DFT results

Ga2Ni3Mn (P-3m1), (0001)-plane biaxial strain: -1.5% by r2SCAN => unit-cell parameter a 4.008 Å, unit-cell edge length c 5.077 Å, density 8.711 g cm⁻³, ⟨dNN⟩ 2.433 Å, shortest Ni–neighbor distance in the first coordination shell 2.398 Å, maximum first-shell bond length around nickel 3.009 Å
ZrLi2RbCsSe4 (P2) by HSE06 => V/N 32 Å³ per atom
IrRhIn2 (Pmmm) by PBEsol => lowest optical-branch frequency at the BZ center (negative for an imaginary mode) 98.30 cm-1, EPC constant λ 0.199, 300 K electron mean free path 28.32 nm
AuMgCsTe2 (Cmme) by PET-OMat-S (machine-learned potential) => V/N 38 Å³ per atom
C15 TaCo2 (Fd-3m) by LDA => DOS near EF (about ±0.4 eV) 1.514 states/eV per atom, maximum site-projected spin moment 0.000 μB
MnCoCaGe2 (I-4m2), (001)-plane biaxial strain: +1% by PBEsol => net spin moment 0.5 μ_B/atom
magnesium indium selenide (I-42m), (110)-plane biaxial strain: +1.6% by HSE06 => unit-cell parameter a 5.851 Å, unit-cell edge length c 12.13 Å, density 4.559 g cm⁻³, ⟨dNN⟩ 2.603 Å, shortest Mg–neighbor distance in the first coordination shell 2.600 Å, maximum first-shell bond length around magnesium 2.604 Å
ZrMoN (P4/nmm), -1% uniaxial strain along [110] by r2SCAN => ⟨ε⊥⟩ 0.238 %
Ag2ScNaCl6 (R3), (0001)-plane biaxial strain: +1.5% by HSE06+BSE => binding energy of the first direct exciton 1.173 eV, excitation energy of the lowest-lying bright excitonic state 3.309 eV, refractive index n at 589 nm with electron-hole interaction 1.935
AuNiIrBa (R3m) by MACE-MPA-0 (machine-learned potential) => V/N 24 Å³ per atom
HfSiC2 (Pmn2_1) by PET-MAD-S 1.6 (machine-learned potential) => shear modulus (VRH average) 142.2 GPa, E_Hill 347.2 GPa, Hill-averaged Poisson ratio 0.221, polycrystalline longitudinal elastic wave velocity vl 6.898 km s⁻¹, transverse acoustic velocity vT in polycrystalline form 4.128 km s⁻¹, Debye temperature from elastic constants 602.9 K
L12-ordered PtFe3 by BEEF-vdW => net spin moment 2.1 μ_B/atom [observed: saturation moment per atom = 2.15 μB]
cinnabar-phase cadmium(II) telluride by r2SCAN => V/N 31 Å³ per atom [observed: CdTe (F-43m): volume = 34.01 Å³/atom (diffraction)]
Au4Hf (I4/m) by HSE06 => DOS near EF (about ±0.2 eV) 0.178 states/eV per atom, shear modulus (VRH average) 44.12 GPa, E_Hill 121.2 GPa, stiffness matrix element C11 195.5 GPa, stiffness matrix element C12 127.9 GPa, stiffness matrix element C13 152.6 GPa
Mn2Ge (P63/mmc), +4.5% shear strain between [0001] and [11-20] by HISS => theoretical energy band gap 0.0 eV
Zn2HgTe3 (Imm2) by optB88-vdW => V/N 31 Å³ per atom